First-principles data

## Cu2NiO4 (I4_1/a, tetragonal)
HSE results
ion-clamped dielectric constant: 8.71
n: 2.95
optical anisotropy Δn: 0.525
below-bandgap Fresnel reflectance: 0.244
electronic dipole polarizability: 11.6 Å³ per formula unit

## CuAlSeS (I2_12_12_1, orthorhombic), T/K = 600
r²SCAN results
cubic-to-harmonic force ratio in percent at classical thermal displacements: 28
percentage share of four-phonon interactions in the scattering of heat-conducting phonons: 23
percentage contribution of tunneling to thermal conductivity: 8

## TmVO4 (I41/amd)
r²SCAN results
remark: without LO-TO splitting
top zone-centre optical mode: 927 cm^-1
observed: highest zone-centre phonon 898 cm⁻¹ (77 K, Raman scattering)

## Cs2Pd3S4 (Fmmm, orthorhombic), conduction electrons
HSE06 with spin–orbit coupling results
Seebeck coefficient α for a doping density of 1e+18/cm³ at 300 K: -654 μV/K
Seebeck coefficient α for a doping density of 1e+19/cm³ at 300 K: -457 μV/K
Seebeck coefficient α for a doping density of 1e+20/cm³ at 300 K: -267 μV/K
Seebeck coefficient α for a doping density of 1e+21/cm³ at 300 K: -97 μV/K

## NaTbP2S6 (P-1, triclinic)
r²SCAN results
average on-site force constant of Na: 20 N/m
average on-site force constant of Tb: 122 N/m
average on-site force constant of P: 393 N/m
average on-site force constant of S: 152 N/m

## pyrochlore terbium stannate, T/K = 600
r²SCAN results
50% quantile of the κ_L-weighted phonon frequency distribution for a 100 nm grain size: 54 cm^-1
90% quantile of the κ_L-weighted phonon frequency distribution for a 100 nm grain size: 352 cm^-1

## NbIrGe (Pnma, orthorhombic)
r2SCAN with spin–orbit coupling results
remark: The undoped crystal's own electrons and holes change the coefficient by 10 μV/K or more up to 10²¹ per cm³ at 300 K, up to 10²¹ at 600 K and up to 10²¹ at 900 K, and the second set's often at heavier doping and lower temperature too. Those values, of which some even have their sign reversed, hang on the overlap, and on giving electrons and holes the same relaxation time
ratio of c-axis electrical conductivity to relaxation time at 300 K without doping: 35 ×10¹⁸ per Ω m s
ratio of c-axis electrical conductivity to relaxation time at 600 K without doping: 36 ×10¹⁸ per Ω m s
ratio of c-axis electrical conductivity to relaxation time at 900 K without doping: 38 ×10¹⁸ per Ω m s

## Zn3WN4 (Pmn21)
r²SCAN results
strongest IR peak position: 694 cm^-1
integrated intensity of the strongest infrared absorption band: 1933 km/mol
ΣI_IR: 7884 km/mol
highest polar longitudinal optical phonon frequency: 890 cm^-1